According to HSE06, InLiSe₂ in No. 227 has a theoretical smallest direct band-gap energy Eg,dir of 1.86 eV. In experiments on InLiSe2 (Pna21), the band gap is 2.86 eV.

According to HSE06, AuRbTe₂Zn in No. 67 has a theoretical smallest direct band-gap energy Eg,dir of 2.60 eV, a theoretical Eg (with SOC) of 1.99 eV, a calculated density of 5.81 g/cm³ and a decomposition energy (negative if stable) of 34 meV atom⁻¹.

At the r2SCAN level, post-perovskite CaO₃Pt shows a theoretical smallest direct band-gap energy Eg,dir of 1.77 eV.

At the HSE06 level, F₄LiLu in No. 62 shows a theoretical smallest direct band-gap energy Eg,dir of 9.79 eV. Experiment gives F4LiLu (scheelite, I41/a) a band gap of 11.0 eV.

At the HSE06 level, F₁₀Ga₄O₂ in No. 12 shows a theoretical smallest direct band-gap energy Eg,dir of 4.53 eV.

According to HSE06+D3, AgCdRbTe₂ in No. 66 has a theoretical smallest direct band-gap energy Eg,dir of 1.96 eV, a theoretical Eg (with SOC) of 1.73 eV, a calculated density of 6.18 g/cm³ and a decomposition energy (negative if stable) of 6 meV atom⁻¹.

At the HSE06 level, NiPSe3 in C2/m shows a theoretical smallest direct band-gap energy Eg,dir of 2.42 eV. Experimentally, it has an optical gap of 1.2 eV.

At the HSE06 level, NH₄Al₆(C₃H₆ON₅)F₂₀·H₂O in No. 1 shows a theoretical smallest direct band-gap energy Eg,dir of 5.83 eV.

According to HSE06, AlN in Fm-3m has a theoretical smallest direct band-gap energy Eg,dir of 7.35 eV, a calculated density of 4.16 g/cm³ and a decomposition energy (negative if stable) of 145 meV atom⁻¹. When AlN (F-43m) is measured, the smallest direct gap is 5.93 eV (film, spectroscopic ellipsometry). When AlN (wurtzite, P63mc) is measured, the density is 3.26 g/cm³ (300 K).

At the HSE06 level, AsLuNi in No. 216 shows a theoretical smallest direct band-gap energy Eg,dir of 1.43 eV.

According to HSE06, (C₂H₆)(CH₄)(HCl)₂(PBrF₂) in No. 2 has a theoretical smallest direct band-gap energy Eg,dir of 6.22 eV.

According to HSE06, Li₃Ni₄Sb₇Sc₄Zn₃ in No. 146 has a theoretical smallest direct band-gap energy Eg,dir of 0.68 eV and a calculated density of 6.06 g/cm³.